Simulation summary

compound  space group  case  expt.  theory  remark  result
monoclinic MgZnAl4O8  Cm, #8  neutral V_O (site 1 of 8), pure-element reservoirs, 28-atom supercell  -  MACE-MPA-0 (machine-learned potential)  -  energy of formation 7.17 eV
tetragonal GeSiO4  I4_1md, #109  -  -  PBE  -  cell volume per atom 9.0 Å³ per atom
NdLaTe6  -  sheet  -  PBEsol  -  work function Φ 5.12 eV
trigonal Ge3Si  P3m1, #156  neutral V_Ge (site 8 of 9), cell size N_atoms = 48  -  PBEsol  -  mean radial displacement of the defect's first coordination shell (positive outward) -0.350 Å; largest atomic shift in the host crystal 0.399 Å
cubic NaLiBa2H6  Fm-3m, #225  Cd_Na, 1 of 4 replaced  -  PBE  -  unit-cell edge length a 8.255 Å; doped-site bond distance d_avg, averaged over the 6 nearest neighbours 2.030 Å; lattice volume change on a per-atom basis 0.238 %
monoclinic Si(001) slab  C2/m, #12  slab thickness 20.4 Å, H-passivated  -  HSE06@PBE  -  ionization energy 4.93 eV
orthorhombic CdZnGeS4  Imma, #74  -  -  PBE  doubtful  Hill shear modulus 21.86 GPa; E_Hill 59.19 GPa; Poisson's ratio from the Hill-averaged bulk and shear moduli 0.354; longitudinal sound speed in the polycrystalline material 4.735 km s⁻¹; speed of sound (shear waves, polycrystal) 2.253 km s⁻¹; elastic-constant Debye temperature TD 274.1 K
rhombohedral Sb2Te3  R-3m, #166  sheet, 1-layer  -  r²SCAN  doubtful: it includes the strain energy of another functional's geometry  formation enthalpy -0.11 eV per atom
corundum-type Ti2O3  R-3c  (0001) surface, 9.3 Å film  Ti2O3 (R-3c): work function = 3.9 eV (single crystal, (10-12) face, UHV cleaved)  RPBE  -  work function Φ 2.44 eV
thortveitite-type Mg2As2O7(110) slab  -  film 10.3 angstroms in thickness  -  PBE  doubtful: the cells may differ in a second way, such as a distortion that only some of them made, so their differences needn't come from the stated change  E_surf 0.40 J m⁻²
rhombohedral C  R-3m, #166  sheet, thickness of 3 layers  C (graphene): band gap = 0.5 eV (monolayer, film, epitaxial layer periodically bonded to SiC substrate, grown at 1360 C; not free-standing graphene, angle-resolved photoemission)  r²SCAN  -  calculated VBM–CBM gap 0.00 eV
trigonal HfSeTe  P3m1, #156  sheet, thickness of 5 layers  -  PBE+D3(BJ)  -  average nearest-neighbour interatomic distance 2.734 Å; separation of the outermost nuclei along the surface normal 28.99 Å; mean interlayer d-spacing 6.433 Å
tetragonal Ti4CN3  P4/mmm, #123  -  -  PBE  -  DOS within ~0.4 eV of EF 0.378 states/eV per atom
α-quartz GeO2  -  -  -  mBJ  doubtful  harmonic mean of the directional hole effective masses 5.774 m0
alpha-PtO2  P-3m1, #164  Br_O, 1 of 18 replaced  -  PBE+D3(BJ)  doubtful  c lattice constant 4.564 Å
monoclinic In2Ga2AlAs2P3  Cm, #8  -  -  PBEsol  -  cell volume per atom 23.1 Å³ per atom
B33 ZrNi  -  -  formation enthalpy = -101 kJ/mol (298 K, direct synthesis calorimetry)  r²SCAN  doubtful: it includes the strain energy of another functional's geometry  formation enthalpy -0.46 eV per atom
HfNbCN  R3m  Si substituting for C, under +1.5% of biaxial strain in the (0001) plane, 1 in 7  -  PBEsol  -  unit-cell edge length a 3.211 Å; c lattice constant 15.73 Å; doped-site bond distance d_avg, averaged over the 6 nearest neighbours 2.450 Å; lattice volume change on a per-atom basis 2.101 %
monoclinic SnGe3Si2N8  Pm, #6  neutral V_N (site 1 of 8), cell size N_atoms = 28  -  PBE  doubtful  net spin magnetisation per cell 0.207 μ_B; maximum local spin moment 0.036 μ_B
tetragonal In2AlSb3(100) slab  I-4m2, #119  film 6.8 angstroms in thickness  -  PBEsol  doubtful  work function Φ 4.66 eV
rhombohedral GeBiSbSe4  R3m, #160  sheet, thickness of 2 layers  -  HSE06  doubtful: the step to a band edge, which was taken from another method's bands, may not hold here  calculated VBM–CBM gap 0.00 eV
InScO3  P63/mmc  neutral O vacancy (4-fold site), 30-atom cell  -  PBEsol  -  mean radial displacement of the defect's first coordination shell (positive outward) 0.007 Å; largest atomic shift in the host crystal 0.163 Å
beta-GaS  P63/mmc  sheet, 1 layer  -  PBE+D3  -  E_vac − E_CBM 3.84 eV
SnSi4C5  P3m1  neutral Si vacancy (site 3 of 4), 30-atom cell, from the pure elements  -  PBE+D3  doubtful: it includes the strain energy of another functional's geometry  energy of formation 7.39 eV
orthorhombic TaWMo(100) slab  Fmm2, #42  film 4.8 angstroms in thickness  -  PBE  doubtful: it includes the strain energy of another functional's geometry  E_surf 3.53 J m⁻²
orthorhombic YScAlInN4  Pmm2, #25  -  -  PBEsol  -  crystal density 5.821 g cm⁻³; average nearest-neighbour interatomic distance 2.202 Å; unit-cell edge length a 3.234 Å; lattice constant b 4.594 Å; c lattice constant 6.369 Å; average bond length from In to its 6 closest atoms 2.269 Å
MnP-type NiSi  Pnma, #62  -  -  AM05  -  DOS within ~0.2 eV of EF 0.263 states/eV per atom
cubic Ga4Sb3As  P-43m, #215  -  GaAs0.25Sb0.75 (alloy, F-43m): band gap = 0.68 eV (polycrystal, 300 K, optical)  PBEsol  -  calculated VBM–CBM gap 0.00 eV
3R-NbS2  R3m  sheet, 4 layers  -  PBE+D3(BJ)  -  work function Φ 6.10 eV
In2GaAsSb2  Imm2  (010) surface, 13.3 Å film  -  PBEsol  -  E_surf 0.47 J m⁻²
orthorhombic HfSnO4(010) slab  Cmmm, #65  film 3.4 angstroms in thickness  -  PBEsol  -  E_surf 2.10 J m⁻²
trigonal HfZrNbN3  P3m1, #156  -  -  r²SCAN  -  cell volume per atom 11.5 Å³ per atom